DFT results

Calculations on AuSbAsCl [P3m1] (2 GPa) with PW91 yield a volume per atom of 23.3 Å3/atom. With GGA-PBEsol, we obtain for E-phase TiNiSi (biaxially strained by -1.5% in the (001) plane) a volume per atom of 12.6 Å3/atom. Measurements on unstrained TiNiSi (Pnma) find a volume of 13.19 Å³/atom (diffraction).